Computed values

Crystal & Symmetry & Case & Functional & Remark & Result & expt. \\
\hline
YLuPBiO8 & #119 & - & DFT (r2SCAN) & - & mass density 6.426 g/cm³; mean NN distance 1.842 angstrom; a-axis lattice constant 7.102 angstrom; c-axis length 6.473 angstrom; mean bond length between the Bi site and its 4 nearest neighbours 1.970 angstrom & - \\
Zn-Cd-Zr-Bi compound ZnCd3Zr4Bi4 & #107 & - & DFT (r2SCAN) & - & mass density 8.990 g/cm³; mean NN distance 2.981 angstrom; a-axis lattice constant 6.375 angstrom; c-axis length 14.57 angstrom; mean bond length between the Cd site and its 9 nearest neighbours 3.129 angstrom & - \\
Mg2Zn2SnGeO8 & #12 & - & DFT (r2SCAN) & - & mass density 5.445 g/cm³; mean NN distance 1.948 angstrom; a-axis lattice constant 10.38 angstrom; unit-cell edge length b 5.935 angstrom; c-axis length 6.058 angstrom; β (conventional cell) 125.4 deg & - \\
Ti3NbGa2N2 & P3m1 & - & DFT (r2SCAN) & - & mass density 6.366 g/cm³; mean NN distance 2.261 angstrom; a-axis lattice constant 3.010 angstrom; c-axis length 13.43 angstrom; mean bond length between the Nb site and its 3 nearest neighbours 2.192 angstrom & - \\
Lu3InS6 & R3 & - & DFT (r2SCAN) & - & mass density 5.910 g/cm³; mean NN distance 2.615 angstrom; a-axis lattice constant 6.694 angstrom; c-axis length 18.08 angstrom; mean bond length between the Lu site and its 6 nearest neighbours 2.680 angstrom & - \\
Mo2CGe & R3m & - & DFT (r2SCAN) & - & mass density 8.694 g/cm³; mean NN distance 2.269 angstrom; a-axis lattice constant 3.106 angstrom; c-axis length 18.96 angstrom; mean bond length between the Mo site and its 3 nearest neighbours 2.130 angstrom & - \\
CsLiTe (cesium lithium telluride) & #129 & - & DFT (r2SCAN) & - & mass density 4.169 g/cm³; mean NN distance 3.207 angstrom; a-axis lattice constant 5.061 angstrom; c-axis length 8.317 angstrom; mean bond length between the Cs site and its 9 nearest neighbours 3.843 angstrom & - \\
WNb3SSe7 & #156 & - & r2SCAN+D3(BJ) & - & mass density 6.757 g/cm³; mean NN distance 2.558 angstrom; a-axis lattice constant 3.401 angstrom; c-axis length 25.70 angstrom; mean bond length between the Nb site and its 6 nearest neighbours 2.569 angstrom & - \\
CaZn4Se4Te & #44 & - & DFT (r2SCAN) & - & mass density 4.744 g/cm³; mean NN distance 2.529 angstrom; a-axis lattice constant 4.162 angstrom; unit-cell edge length b 4.166 angstrom; c-axis length 30.08 angstrom; mean bond length between the Ca site and its 4 nearest neighbours 2.799 angstrom & - \\
Li3Sr3P2Sb & #189 & - & DFT (r2SCAN) & - & mass density 3.592 g/cm³; mean NN distance 2.965 angstrom; a-axis lattice constant 7.475 angstrom; c-axis length 4.465 angstrom; mean bond length between the Li site and its 12 nearest neighbours 3.240 angstrom & - \\
Na2In3BrCl4 & C2/m & - & DFT (r2SCAN) & - & mass density 3.553 g/cm³; mean NN distance 2.880 angstrom; unit-cell edge length b 4.244 angstrom; c-axis length 11.14 angstrom; β (conventional cell) 119.9 deg; mean interatomic distance between bromine and its 6 nearest neighbouring atoms 3.093 angstrom & - \\
Bi2GaO4F & #12 & - & DFT (r2SCAN) & - & mass density 9.040 g/cm³; mean NN distance 2.141 angstrom; a-axis lattice constant 10.11 angstrom; unit-cell edge length b 3.322 angstrom; c-axis length 6.924 angstrom; β (conventional cell) 115.6 deg & - \\
CdTi & P-6m2 & - & DFT (r2SCAN) & - & mass density 6.978 g/cm³; mean NN distance 2.916 angstrom; a-axis lattice constant 3.021 angstrom; c-axis length 14.47 angstrom; mean bond length between the Cd site and its 12 nearest neighbours 3.047 angstrom & - \\
LaCuAgGe2 (lanthanum copper silver germanide) & #119 & - & DFT (r2SCAN) & - & mass density 7.729 g/cm³; mean NN distance 2.679 angstrom; a-axis lattice constant 4.300 angstrom; c-axis length 10.59 angstrom; mean bond length between the Ag site and its 4 nearest neighbours 2.567 angstrom & - \\
titanium monosulfide (TiS) & #189 & - & DFT (r2SCAN) & - & mass density 3.941 g/cm³; mean NN distance 2.366 angstrom; a-axis lattice constant 6.037 angstrom; c-axis length 3.201 angstrom; mean bond length between the S site and its 5 nearest neighbours 2.438 angstrom & TiS (hexagonal, P63/mmc): density 4.46 g/cm³ (theoretical density) \\
VCrC & P3m1 & - & DFT (r2SCAN) & - & mass density 6.259 g/cm³; a-axis lattice constant 2.851 angstrom; c-axis length 4.331 angstrom; mean bond length between the V site and its 3 nearest neighbours 2.005 angstrom & - \\
Na2CdPbO4 (sodium cadmium lead oxide) & #121 & - & DFT (r2SCAN) & - & mass density 5.399 g/cm³; mean NN distance 2.145 angstrom; a-axis lattice constant 4.984 angstrom; c-axis length 10.64 angstrom; mean interatomic distance between sodium and its 4 nearest neighbouring atoms 2.280 angstrom & - \\
Mg-Rh-Al-In compound Mg2RhAlIn2 & #12 & - & DFT (r2SCAN) & - & mass density 5.785 g/cm³; mean NN distance 2.784 angstrom; a-axis lattice constant 9.127 angstrom; unit-cell edge length b 5.877 angstrom; c-axis length 5.262 angstrom; β (conventional cell) 123.9 deg & - \\
CdHgSe2 & P3m1 & 4 + 4 superlattice & DFT (r2SCAN) & - & mass density 6.688 g/cm³; mean NN distance 2.666 angstrom; a-axis lattice constant 4.356 angstrom; c-axis length 28.46 angstrom; mean interatomic distance between cadmium and its 4 nearest neighbouring atoms 2.660 angstrom; mean interatomic distance between mercury and its 4 nearest neighbouring atoms 2.675 angstrom & - \\
RbSnAs (rubidium tin arsenide) & #156 & - & DFT (r2SCAN) & - & mass density 4.556 g/cm³; mean NN distance 2.969 angstrom; a-axis lattice constant 4.179 angstrom; c-axis length 6.728 angstrom; mean bond length between the Rb site and its 3 nearest neighbours 3.420 angstrom & - \\
lead metavanadate (PbV2O6) & #21 & - & hybrid DFT (HSE06) & - & mass density 4.912 g/cm³; mean NN distance 1.757 angstrom; a-axis lattice constant 8.306 angstrom; unit-cell edge length b 12.73 angstrom; c-axis length 7.773 angstrom; mean interatomic distance between lead and its 8 nearest neighbouring atoms 2.750 angstrom & PbV2O6 (Pnma): density 5.88 g/cm³ \\
Ba-Pt-Zn-Cd compound Ba4Pt4Zn3Cd & #44 & - & DFT (r2SCAN) & - & mass density 8.465 g/cm³; mean NN distance 2.848 angstrom; a-axis lattice constant 4.487 angstrom; unit-cell edge length b 18.20 angstrom; c-axis length 7.871 angstrom; mean interatomic distance between zinc and its 3 nearest neighbouring atoms 2.575 angstrom & - \\
antiperovskite Mn3HgN & Pm-3m & - & DFT (r2SCAN) & not the ground state & mass density 9.410 g/cm³; mean NN distance 2.198 angstrom; a-axis lattice constant 4.061 angstrom; mean bond length between the Hg site and its 12 nearest neighbours 2.871 angstrom & a = 4.072 Å (295 K) \\
VNb2 & Cmmm & - & DFT (r2SCAN) & - & mass density 7.934 g/cm³; mean NN distance 2.701 angstrom; a-axis lattice constant 4.577 angstrom; unit-cell edge length b 13.47 angstrom; c-axis length 3.214 angstrom; mean bond length between the V site and its 8 nearest neighbours 2.765 angstrom & - \\
CsCl-type rhodium aluminide & - & uniaxial [110] strain of -1% & DFT (r2SCAN) & - & mass density 8.204 g/cm³; mean NN distance 2.565 angstrom; shortest bond length from Rh to its first coordination sphere 2.565 angstrom; largest Rh–ligand distance in the first coordination shell 2.586 angstrom; average lateral strain 0.283 % & unstrained RhAl (Pm-3m): density 8.1 g/cm³ (X-ray) \\
ZnVF6 & R-3m & - & DFT (r2SCAN) & - & mass density 4.444 g/cm³; mean NN distance 1.895 angstrom; a-axis lattice constant 6.595 angstrom; c-axis length 6.853 angstrom; mean bond length between the Zn site and its 12 nearest neighbours 2.550 angstrom & - \\
Sc2PbZrO6 (scandium lead zirconium oxide) & #146 & - & DFT (r2SCAN) & - & mass density 6.154 g/cm³; mean NN distance 2.107 angstrom; a-axis lattice constant 5.565 angstrom; c-axis length 14.62 angstrom; mean bond length between the Zr site and its 6 nearest neighbours 2.125 angstrom & - \\
Sr2CaCo3Si6 (strontium calcium cobalt silicide) & #12 & - & DFT (PBEsol) & - & mass density 4.390 g/cm³; mean NN distance 2.500 angstrom; a-axis lattice constant 6.700 angstrom; unit-cell edge length b 11.60 angstrom; c-axis length 5.894 angstrom; β (conventional cell) 112.2 deg & - \\
Mo-Nb compound MoNb & #227 & - & DFT (r2SCAN) & - & mass density 9.425 g/cm³; mean NN distance 2.785 angstrom; a-axis lattice constant 6.433 angstrom; mean bond length between the Mo site and its 8 nearest neighbours 2.785 angstrom & - \\
Ni-Ti-Al compound NiTiAl2 & #156 & - & DFT (r2SCAN) & - & mass density 4.601 g/cm³; mean NN distance 2.580 angstrom; a-axis lattice constant 2.794 angstrom; c-axis length 8.567 angstrom; mean bond length between the Ti site and its 12 nearest neighbours 2.759 angstrom & - \\
GaAsO4 & Cmmm & - & DFT (r2SCAN) & - & mass density 6.033 g/cm³; mean NN distance 1.843 angstrom; a-axis lattice constant 6.117 angstrom; unit-cell edge length b 6.508 angstrom; c-axis length 2.885 angstrom; mean bond length between the Ga site and its 6 nearest neighbours 1.962 angstrom & GaAsO4 (hexagonal, P3121): density 4.2 g/cm³ \\
Hf-Ti-Ni compound Hf2TiNi & #99 & - & DFT (PBEsol) & - & mass density 11.26 g/cm³; mean NN distance 2.711 angstrom; a-axis lattice constant 3.076 angstrom; c-axis length 7.226 angstrom; mean bond length between the Hf site and its 13 nearest neighbours 3.017 angstrom & - \\